Computed values

When Rb3TbCl6 [R3] is calculated with HSE (remark: 4f levels left out), the computed band gap is 6.54 eV.

We ran r²SCAN+rVV10 on CsIBr2 [R-3m] and found that its computed band gap is 2.06 eV.

When lithium indium iodide (Li4InI5) [I4/m] is calculated with r²SCAN+rVV10, the computed band gap is 2.30 eV.

We ran r²SCAN on calcium chromium oxide (CaCrO4) [I41/amd] and found that its computed band gap is 2.60 eV.

We ran r²SCAN on LiBaAuBiAs [P4/nmm] and found that its computed band gap is 0.00 eV.

We ran r²SCAN on BeHCl [I-4m2] and found that its computed band gap is 6.78 eV.

We ran HSE on PbBi2Ta2O9 [I4/mmm] and found that its computed band gap is 2.92 eV.

We ran r²SCANh on LiAlSiS4 [P222] and found that its computed band gap is 4.07 eV.

When KPbHS2 [Cm] is calculated with r²SCAN+rVV10, the computed band gap is 2.31 eV.

When strontium ytterbium sulfide (Sr4YbS5) [I4/m] is calculated with r²SCAN, the computed band gap is 0.00 eV.

We ran r²SCAN on AlB2-type CaSi2 [P6/mmm] and found that its computed band gap is 0.00 eV. Measurements on CaSi2 (Cc type, tetragonal) find a band gap of 0 eV (a metal, no gap).

When BaMg2Bi2 intermetallic [P-3m1] is calculated with HSE, the computed band gap is 1.06 eV.

We ran HSE on Na2CeSe3 [Cmmm] and found that its computed band gap is 1.50 eV.

When ZrSeS2 [Pm] is calculated with HSE06+D3, the computed band gap is 1.23 eV.

When tI-Na2ZnSn5 is calculated with HSE, the computed band gap is 0.26 eV.

When magnesium cadmium manganese telluride (MgCd2MnTe4) [I-42m] is calculated with r²SCAN+rVV10, the computed band gap is 1.83 eV.

We ran HSE on tin tantalum oxide (SnTa2O6) [C2/c] and found that its computed band gap is 3.02 eV.

When zinc-blende AlAs [F-43m] is calculated with r²SCAN+rVV10, the computed band gap is 1.75 eV. When AlAs (F-43m) is measured, the band gap is 2.16 eV.

When PbAs2O6 [P-31m] is calculated with QSGW, the computed band gap is 5.47 eV.

We ran HSE on lead iodide (PbI2) [P21/m] and found that its computed band gap is 2.89 eV. As measured, PbI2 (hexagonal, P-3m1) has a band gap of 2.32 eV (298 K).

When beta-P4S5 is calculated with DD-r²SCANH, the computed band gap is 3.63 eV.

When GaOCl [Pca21] is calculated with HSE, the computed band gap is 4.37 eV.

We ran r²SCAN+rVV10 on Zn2GeSiAs4 [I-4] and found that its computed band gap is 1.00 eV.

We ran HSE on SbOBr [Pbcm] and found that its computed band gap is 3.15 eV.